Ag4Au2Cu [No. 71] by r2SCAN meta-GGA => volume 17 Å3/atom
beta1-Ni3Si, Na atom occupying a Si lattice site, 1-in-8 replacement by r2SCAN meta-GGA (remark: doubtful: it includes the strain energy of another functional's geometry) => energy of substitution 3.9 eV
CdAl4Sb4S [No. 160] by WC => conduction-band effective mass 0.12 m₀
YScSb [P4/nmm], (100) surface, 6.4 Å film by HSE03 (remark: doubtful: it includes the strain energy of another functional's geometry) => γ_surf 1.2 J/m²
RbMnAs [No. 129] by DFT (PBEsol) => electronic density of states near the Fermi level (within about 0.4 eV) 0.438 states/eV per atom, maximum spin magnetic moment on a single atom 3.250 μ_B [lab value: ordered moment = 4.05 μB (for Mn, at 10.6 K, by neutron diffraction)]
K2NaFeO3 [No. 67], Br atom occupying an O lattice site (next to 1 Fe), 1-in-12 replacement by r2SCAN meta-GGA => net spin magnetization integrated over the cell 1 μ_B, maximum spin magnetic moment on a single atom 3.697 μ_B
Fe2Co5Ni5 [No. 12] by r2SCAN meta-GGA => electronic density of states near the Fermi level (within about 0.4 eV) 0.806 states/eV per atom, DOS spin polarization near E_F -67.04 %, maximum spin magnetic moment on a single atom 2.986 μ_B
ordered Sr0.2Ca0.8O [No. 12], (010) surface plane, 3.4 Å thick layer by HLE16 => electron affinity χ 1.3 eV
CaNb2Ru3 [P4/mmm] by r2SCAN meta-GGA => lattice parameter along the a axis 3.185 angstrom, lattice constant c 10.19 angstrom
L12 TiAl3 [Pm-3m], Ta substituting for Ti, 1 in 8 by r2SCAN meta-GGA => electronic density of states near the Fermi level (within about 0.4 eV) 0.521 states/eV per atom
Ti2PtPdGa2 [P-6m2], Ge substituting for Ga (next to 3 Pd, 2 Pt and 6 Ti), 1 in 12 by r2SCAN meta-GGA => electronic density of states near the Fermi level (within about 0.4 eV) 0.649 states/eV per atom
PbCdSe2 [No. 186], (10-10) surface plane, 3.7 Å thick layer by HSE06@PBE => computed energy gap 1.9 eV
TaMo4CN4 [No. 156], Cr atom occupying a Mo lattice site (site 1 of 4), 25% Cr substitution by WC => electronic density of states near the Fermi level (within about 0.4 eV) 0.504 states/eV per atom
ordered Ag2HgSnSe1.5S0.5Te2 [No. 8] by PET-OMAD-S (machine-learned potential) => formation energy per atom -0.1 eV per atom
MnIr2Al4, (0001) film, about 13 Å thick (on the ordered crystal's own axes), with In for the outermost Al by r2SCAN meta-GGA => magnetic moment 0.5 μB per atom
Rh2Pt [I4/mmm], (100) surface, 8.1 Å film by DFT (PBEsol) => γ_surf 2.7 J/m²